At the r2SCAN+rVV10 level, LuSc3Mn4Si4 (Pm) shows a ΔEf of -0.68 eV atom⁻¹.
According to r2SCAN+rVV10, the (011̄8) facet of Ge₂Te₃ (R3̄m, #166) has an E_surf of 0.33 J/m².
At the r²SCAN level, InCo₃N (Pm3̄m, #221) shows a maximum local magnetic moment of 1.09 Bohr magnetons, a volume magnetization μ0M of 0.69 T, an abs(P(EF)) of 51 % and a min(E_non-FM) − EFM of 82 meV per magnetic atom.
According to strained cells' levels (r2SCAN, without spin-orbit coupling), InP has a deformation potential Ξ of the conduction band of 6.5 eV.
According to r²SCAN, the (1 1 1) facet of Ni₃Si (Pm3̄m, #221) (non-spin-polarized) has an electron work function of 5.08 eV.
At the r2SCAN+rVV10 level, InAsF₆ (R3̄, #148) shows a max. AOFM for longitudinal acoustic waves of 31.65 10⁻¹⁵ s³/kg, a maximum n⁷p²/(ρv) for Brillouin scattering of 320.9 10⁻⁹ m² s/kg, an orientation-averaged dn/dp of 27.27 10⁻³ per GPa and a maximum stress-optic coefficient of 16.3 per TPa.
At the harmonic phonons in HSE06 (as a correction to r2SCAN's) level, PoO₂ (Fm3̄m, #225) shows a highest Γ-point phonon frequency without LO-TO splitting (HSE06) of 477 cm⁻¹, a HSE06 most negative phonon frequency (0 if no imaginary modes) of -132 cm⁻¹, a lowest HSE06 optical phonon frequency at Γ (negative if imaginary) of 23 cm⁻¹, an ω_min of primitive-cell-doubling phonons (HSE06, negative if imaginary) of -84.8 cm⁻¹ and a HSE06 maximum phonon frequency ω_max of 572 cm⁻¹.
According to r²SCAN, Ta4Nb4W (I4/mmm) has a theoretical density of 13.30 g/cc, a signed distance to the hull of all other phases (positive above) of 3 meV atom⁻¹, a cohesive energy of 7.31 eV atom⁻¹ and an electronic density of states at the Fermi level N(EF) of 1.13 per eV per atom.
According to r2SCANh, cubic In₂Ge₂O₇ has a ΔEf of -1.85 eV atom⁻¹.
At the HSE06 level, Al₄PbBaO₈ (Imm2, #44) shows a calculated energy band gap of 5.65 eV.
According to r²SCAN, AlVCo₂ (Fm3̄m, #225) has a maximum local magnetic moment of 1.12 Bohr magnetons, a volume magnetization μ0M of 0.50 T, an abs(P(EF)) of 100 % and a min(E_non-FM) − EFM of 99 meV per magnetic atom. Experiment gives it an ordered moment of 0.92 μB (for Co) and a saturation moment per atom of 0.412 μB (L2_1/B2, partial B2 disorder).
According to HSE06, In₂Ca₃O₆ (Pbam, #55) has a total magnetic moment per atom of 0.00 Bohr magnetons per atom.
At the HSE06+D3 level, Na₃Sb (P6₃/mmc, #194) shows a total magnetic moment per atom of 0.00 Bohr magnetons per atom.
According to GGA-PBEsol, TaSc₂C₂ (P3̄m1, #164) has a line resistivity at 8 nm linewidth and 300 K (square cross-section, spin-orbit effects included) of 23.4 μΩ-cm.
According to r2SCAN+rVV10, Ni₈Ge (I4/mmm, #139) has a ΔEf of -0.08 eV atom⁻¹.
According to Meep, on r2SCAN+rVV10, Bi₂CrTi₄ (I4/mcm, #140) (gap: HSE06) has a mask's best-focus shift between two pitches of 11.5 nm and a dense L/S contrast of the mask of 92.5 %.